compound; space group; case; theory; result; experimental value
ClLuO₄Y₂; P4/mmm, No. 123; -; DFT-PBE; formation enthalpy -3.3 eV/atom; -
ordered In₀.₂₅Al₀.₇₅As; P-43m, No. 215; +2.25% uniaxial strain parallel to [001]; GLLB-SC; electron band mass 0.13 m_0; -
ordered W₀.₅Mo₀.₅Se₂; -; sheet, uniaxial strain of +1.2% in the sheet plane, transverse to the shortest primitive vector; DFT-PBE; electron affinity (EA) 3.6 eV; -
hexagonal BaS₃Ti; P6₃/mmc, No. 194; +1% uniaxial strain parallel to [1-100]; SevenNet-0+D3(BJ) (machine-learned potential); cell volume per atom 22 Å³ per atom; unstrained BaS3Ti (P63/mmc): volume 22.92 Å³/atom (diffraction)